Volume: calculated and measured

shandite Co3Sn2S2
- calculated, HSE06 hybrid DFT: 16.36 Å³/atom
- calculated, DFT (PBE): 15.78 Å³/atom
- calculated, PBE0: 16.3 Å³/atom
- calculated, DFT (PBEsol): 14.98 Å³/atom
- calculated, BLYP: 17.06 Å³/atom
- lab: 15.54 Å³/atom (diffraction)

RhHg2 (P4/mmm)
- calculated, r²SCAN+rVV10: 20.86 Å³/atom
- calculated, r2SCAN meta-GGA: 21.24 Å³/atom
- calculated, rev-vdW-DF2: 21.41 Å³/atom
- calculated, DFT (PBE): 21.96 Å³/atom
- lab: 20.70 Å³/atom (diffraction)

BaZnSn (P63/mmc)
- calculated, DFT (PBEsol): 30.44 Å³/atom
- calculated, MACE-MPA-0 (machine-learned potential): 32.2 Å³/atom
- calculated, PET-OMAD-S (machine-learned potential): 30.48 Å³/atom
- calculated, DFT (PBE): 32.2 Å³/atom
- calculated, r2SCAN meta-GGA: 31.7 Å³/atom
- lab: 31.37 Å³/atom (diffraction)

C5H3CuIN3S (P21/c)
- calculated, r²SCAN+rVV10: 14.69 Å³/atom
- lab: 15.58 Å³/atom (293 K, diffraction)

Sr2FeO3Br (P4/nmm)
- calculated, r²SCAN+U+rVV10: 16.71 Å³/atom
- calculated, r2SCAN meta-GGA: 17.16 Å³/atom
- calculated, DFT (PBE): 18.27 Å³/atom
- calculated, r²SCAN+rVV10: 16.65 Å³/atom
- calculated, rev-vdW-DF2: 16.74 Å³/atom
- lab: 16.72 Å³/atom (diffraction)

Li6CuB4O10 (P1)
- calculated, r2SCAN meta-GGA: 9.26 Å³/atom
- calculated, r²SCAN+U: 9.24 Å³/atom
- lab: 9.40 Å³/atom (153 K, diffraction)

C5H13KN2O9P2 (P-1)
- calculated, r²SCAN+rVV10: 9.38 Å³/atom
- lab: 9.85 Å³/atom (295 K, diffraction)

CuMo2SbO8 (C2/c)
- calculated, r2SCAN meta-GGA: 12.19 Å³/atom
- lab: 12.21 Å³/atom (diffraction)